GGA-PBEsol run on TlBi in Pm-3m, at 0.5 GPa finished: theoretical VBM–CBM gap = 0.0 eV
GGA-PBEsol run on orthorhombic NaH₂OCl in Cmcm, external pressure of 3 GPa finished: V/N = 12 Å³ per atom
GGA-PBEsol run on Mn2SSe in P-6m2, at 20 GPa (remark: doubtful) finished: DOS within ~0.2 eV of EF = 0.360 states/eV per atom
GGA-PBE run on orthorhombic Pd₂GaSb in Pmn2₁ (remark: doubtful: it includes the strain energy of another functional's geometry) finished: E_f = -0.5 eV/atom
GFN1-xTB (tight binding) run on trigonal Ga₃PAs₂ in P3m1, (0001) plane strained biaxially by +1.5%, remaining dimensions unchanged finished: lowest zone-center optical phonon frequency (negative if imaginary) = 47.64 cm-1
PBEsol0 run on trigonal Sr₂GeMnO₆ in P-3m1, external pressure of 4.5 GPa (remark: not the ground state) finished: largest local spin magnetic moment μ_spin = 2.584 μB
GGA-PBEsol run on monoclinic NaAgGa₈ in C2/m finished: calculated density = 5.968 g cm⁻³, ⟨dNN⟩ = 2.677 Å, lattice parameter b = 4.700 Å, cell length c = 7.343 Å, interaxial angle β in the conventional cell = 101.5 °, mean distance d_avg of the 16 nearest atoms from the Ag site = 3.316 Å
GGA-PBE run on hexagonal LuTi₅ in P6/mmm finished: DOS within ~0.2 eV of EF = 1.970 states/eV per atom
PET-OMat-S (machine-learned potential) run on WVO4 in P21/c (remark: without LO-TO splitting) finished: ω_max(Γ) = 899 cm-1
PW91 run on HfO2 in P42/nmc, +1.5% shear strain between [001] and [100] finished: energy relative to the unstrained structure = 0.125 meV per atom, shear stress component = 0.235 GPa
GGA-PBEsol run on tetragonal ordered Sr₀.₅Ca₀.₅TaO₃ in I-42m, under biaxial strain of -1.5% in the (110) plane finished: V/N = 12 Å³ per atom
GGA-PBE run on orthorhombic ordered Cd₀.₅Zn₀.₅S₀.₅Se₀.₅ in Pmm2, uniaxial strain ε = +0.8% along [001] (remark: doubtful) finished: ε(0) = 11
GGA-PBE run on monoclinic BaNCTeCl in P2₁/m finished: lowest zone-center optical phonon frequency (negative if imaginary) = 36.12 cm-1, average ε∞ = 3.847, direction-averaged n(0) = 1.961
GGA-PBE run on monoclinic YInB₂N₄ in Cm, external pressure of 10 GPa finished: V/N = 10 Å³ per atom
PBEsol+SOC run on rock-salt LaAs in Fm-3m, -3% biaxial strain in the (001) plane, other dimensions held (remark: doubtful) finished: DOS within ~0.2 eV of EF = 0.123 states/eV per atom
RPBE run on CrTaSe₄, sheet finished: vacuum work function = 4.9 eV
GGA-PBE run on rhombohedral Au₄C₃ in R-3m, external pressure of 2.5 GPa finished: DOS within ~0.2 eV of EF = 0.424 states/eV per atom
SCC-DFTB (tight binding) run on hexagonal diamond silicon, uniaxial strain ε = +0.5% along [1-100] finished: V/N = 20 Å³ per atom [experimental value: unstrained Si (Fd-3m): volume = 20.02 Å³/atom (300 K, diffraction)]
PET-MAD-S 1.6+D3(BJ) (machine-learned potential) run on rhombohedral AsSbI₆ in R3 finished: E_f = -0.6 eV/atom
MACE-MPA-0 (machine-learned potential) run on tetragonal GeZrO₄ in P-4m2 finished: V/N = 11 Å³ per atom [experimental value: GeZrO4 (I41/a): volume = 10.41 Å³/atom (diffraction)]
GGA-PBEsol run on CaF2-type PtGa₂ finished: E_f = -0.6 eV/atom
PET-OMAD-S (machine-learned potential) run on orthorhombic CsAlSeTe in Fmmm finished: V/N = 33 Å³ per atom
GGA-PBEsol run on hexagonal MoRu in P-6m2 finished: unit cell dimension a = 2.738 Å, cell length c = 4.400 Å, calculated density = 11.45 g cm⁻³, ⟨dNN⟩ = 2.709 Å
non-SCC DFTB (tight binding) run on beta-quartz silica, under biaxial strain of -1% in the (10-10) plane finished: energy relative to the unstrained structure = 1.765 meV per atom, ⟨σ∥⟩ (tension positive) = -2.180 GPa